[HSE] CrO3 (Ama2), N substituting for O (site 2 of 3), 16.7% N (remark: doubtful): calculated largest E_g near the Fermi energy = 2.071 eV, calculated HOMO-LUMO gap = 2.071 eV, total magnetic moment per cell = 1 μB, maximum local spin moment = 0.841 μB; vs measured: undoped CrO3 (Ama2): optical gap = 2.0 eV
[GGA-PBEsol] F1 Fe1 O1 (#31), neutral oxygen vacancy defect, 24-atom cell: calculated largest E_g near the Fermi energy = 0.309 eV
[vdW-DF] InGa2Al3N6 (Cm): calculated largest E_g near the Fermi energy = 2.278 eV, calculated HOMO-LUMO gap = 2.278 eV
[r2SCAN+rVV10] Bi1 Sb1 Se1 Te2 (#1), neutral bismuth vacancy defect (next to 1 Se and 5 Te), 30-atom cell: calculated largest E_g near the Fermi energy = 0.229 eV, calculated HOMO-LUMO gap = 0.000 eV
[r2SCAN+rVV10] Bi2 In1 S2 Sb1 Te4, lead-on-bismuth substitution (site 2 of 2) in a sheet, 1 in 4 (remark: doubtful: the moment doesn't fit the electron count, so bands are partly filled on this k-mesh): calculated largest E_g near the Fermi energy = 0.882 eV, calculated HOMO-LUMO gap = 0.000 eV
[DFT-LDA] O9 Pb3 Sn1 Ti2 (#1), neutral oxygen vacancy defect (site 2 of 6), 45-atom cell (remark: doubtful: it relaxed to a cell whose proportions differ from the given one's by over 8%): calculated largest E_g near the Fermi energy = 1.825 eV, calculated HOMO-LUMO gap = 1.825 eV
[HSE06@PBE] Ge1 N2 O1 Si1 (#8), bismuth-on-germanium substitution, 16.7% Bi: calculated largest E_g near the Fermi energy = 2.369 eV, calculated HOMO-LUMO gap = 1.115 eV, total magnetic moment per cell = 1 μB, maximum local spin moment = 0.193 μB
[HSE] Ge5 Si1 (#119): calculated largest E_g near the Fermi energy = 1.004 eV, calculated HOMO-LUMO gap = 1.004 eV
[PBE0@PBE] α-Al2O3 (R-3c): calculated largest E_g near the Fermi energy = 8.649 eV, calculated HOMO-LUMO gap = 8.649 eV; vs measured: band gap = 8.8 eV (α, direct)
[PBEsol+U] TiSiO4 (Cmmm), Ag substituting for Si, 1 in 4 (remark: doubtful: the moment doesn't fit the electron count, so bands are partly filled on this k-mesh): calculated largest E_g near the Fermi energy = 1.216 eV, calculated HOMO-LUMO gap = 0.000 eV
[PBE0] Hf1 S1 Se1 (#164), tin-on-hafnium substitution (next to 6 Se), 1 in 12: calculated largest E_g near the Fermi energy = 1.322 eV, calculated HOMO-LUMO gap = 1.322 eV
[GGA-PBEsol] β-NaS (P63/mmc), Sb substituting for S, under +1% of biaxial strain in the (0001) plane, 1 in 16: calculated largest E_g near the Fermi energy = 0.468 eV, calculated HOMO-LUMO gap = 0.000 eV
[HSEsol] S2 W1, neutral tungsten vacancy defect in a sheet, 36-atom cell: calculated largest E_g near the Fermi energy = 0.969 eV, calculated HOMO-LUMO gap = 0.756 eV
[HSE06@PBE] Sr2H2ClBr (P4mm), neutral Br-on-Cl antisite, 24-atom cell: calculated largest E_g near the Fermi energy = 4.875 eV, calculated HOMO-LUMO gap = 4.875 eV
[rev-vdW-DF2] Mo1 Se2 Te2 W1 (#156): calculated largest E_g near the Fermi energy = 0.694 eV, calculated HOMO-LUMO gap = 0.694 eV
[GGA-PBE] Ca1 O6 Sr1 Ti2 (#121), neutral strontium-on-calcium antisite, 40-atom cell: calculated largest E_g near the Fermi energy = 2.061 eV, calculated HOMO-LUMO gap = 2.061 eV
[GFN1-xTB (tight binding)] ordered Ge₀.₂₅Si₀.₇₅ (#143): calculated largest E_g near the Fermi energy = 0.323 eV, calculated HOMO-LUMO gap = 0.323 eV
[HSE] Mn2 Na14 O9 (#147): calculated largest E_g near the Fermi energy = 1.992 eV, calculated HOMO-LUMO gap = 1.992 eV, maximum local spin moment = 4.429 μB
[GGA-PBEsol] α-PbO2-type ZnF₂, neutral zinc vacancy defect, 24-atom cell: calculated largest E_g near the Fermi energy = 4.060 eV, calculated HOMO-LUMO gap = 0.000 eV; vs measured: undoped ZnF2 (P42/mnm): band gap = 7.0 eV
[PBEsol+D3] ordered In₀.₇₅Ga₀.₂₅P (#160): calculated largest E_g near the Fermi energy = 0.489 eV, calculated HOMO-LUMO gap = 0.489 eV; vs measured: In0.75Ga0.25P (P63mc): band gap = 1.6 eV (nanostructure, 10 K, photoluminescence assigned to band-to-band emission)
[GGA-PBE] Bi1 F6 Li1 (#148): calculated largest E_g near the Fermi energy = 5.548 eV, calculated HOMO-LUMO gap = 2.684 eV
[WC] Al2 In1 N3 (#156): calculated largest E_g near the Fermi energy = 0.595 eV, calculated HOMO-LUMO gap = 0.595 eV
[rSCAN] Ga2 In5 P7 (#8), neutral phosphorus vacancy defect (site 1 of 4), 28-atom cell: calculated largest E_g near the Fermi energy = 0.272 eV, calculated HOMO-LUMO gap = 0.000 eV
[GGA-PBE] ordered Sn₀.₂Si₀.₈C (#82), neutral tin-on-carbon antisite (next to 4 Si), 40-atom cell: calculated largest E_g near the Fermi energy = 0.748 eV, calculated HOMO-LUMO gap = 0.748 eV